First-principles data

Compound  Space group  System  Method  Result  experiment
FeCo₂Ni  P4/mmm  -  GGA-PBEsol  N(E) within ~0.4 eV of E_F 1.031 states/eV per atom; electron spin polarization in an energy window around E_F -38.11 %; maximum local spin moment 2.588 μ_B  -
CaYTeSe  R3m  neutral nitrogen interstitial (Nᵢ), 28 atoms/cell  WC  N(E) within ~0.4 eV of E_F 0.302 states/eV per atom  -
Ta₅Mo  P3̄m1  vanadium substituting for molybdenum, 1 in every 6 substituted  r²SCAN  N(E) within ~0.4 eV of E_F 1.125 states/eV per atom  -
LaPrMo₄Si₄C₂  I4/mmm  -  r²SCAN  N(E) within ~0.4 eV of E_F 0.481 states/eV per atom; excess enthalpy over a mechanical mixture of P4/mmm LaMo₂Si₂C and P4/mmm PrMo₂Si₂C 0.141 meV/atom  -
NbAu₂  I4/mmm  neutral niobium antisite on the gold site (Nb(Au)), 27 atoms/cell  PBEsol+SOC  N(E) within ~0.4 eV of E_F 0.663 states/eV per atom  -
Sr₂Ni₄Ga₃Sn  C222  iron substituting for nickel (Fe(Ni)) (site 2 of 3), 1 in every 12 substituted  r²SCAN+rVV10  N(E) within ~0.4 eV of E_F 0.583 states/eV per atom; electron spin polarization in an energy window around E_F -5.64 %; maximum local spin moment 2.621 μ_B  -
Ni₃PtSi₈  Pm3̄m  -  r²SCAN  N(E) within ~0.4 eV of E_F 0.242 states/eV per atom; G_H 47.22 GPa; Young's modulus (Voigt–Reuss–Hill average) 129.1 GPa; excess enthalpy over a mechanical mixture of Fm3̄m NiSi₂ and Fm3̄m PtSi₂ 20.89 meV/atom; ν_H 0.367; longitudinal wave velocity of the polycrystalline aggregate 6.122 km/s  -
La₂Pt₃InGe₄  P4̄m2  -  AM05  N(E) within ~0.4 eV of E_F 0.342 states/eV per atom  -
V₆CrGa  Pm3̄  silicon substituting for gallium (Si(Ga)), 1 in every 4 substituted  GGA-PBEsol  N(E) within ~0.4 eV of E_F 1.015 states/eV per atom  -
Hf₃Zr₂C₂N₃  R3m  tantalum substituting for zirconium (Ta(Zr)) (next to 6 N), 25% Ta substitution  GGA-PBEsol  N(E) within ~0.4 eV of E_F 0.257 states/eV per atom  -
Ta₄AlC₃  P6₃/mmc  copper substituting for aluminum (Cu(Al)), 25% Cu substitution  HSE06  N(E) within ~0.4 eV of E_F 0.272 states/eV per atom  -
ScPdAuZn  F4̄3m  -  LDA  N(E) within ~0.4 eV of E_F 0.491 states/eV per atom  -
AuInBi  C2/m  arsenic substituting for bismuth (As(Bi)), 1 in every 8 substituted  r²SCAN+SOC  N(E) within ~0.4 eV of E_F 0.373 states/eV per atom  -
URhSn  P6̄2m  -  GGA-PBEsol  N(E) within ~0.4 eV of E_F 1.937 states/eV per atom; electron spin polarization in an energy window around E_F 79.02 %; maximum local spin moment 1.892 μ_B  ordered moment 2.1 μB (for U, neutron scattering)
Hf₂VPtN  P4/mmm  -  TM  N(E) within ~0.4 eV of E_F 0.715 states/eV per atom  -
ordered Zr₂Ge₀.₅Si₀.₅  P4/mcc  neutral krypton interstitial (Krᵢ), 24 atoms/cell  HSE06  N(E) within ~0.4 eV of E_F 0.373 states/eV per atom  -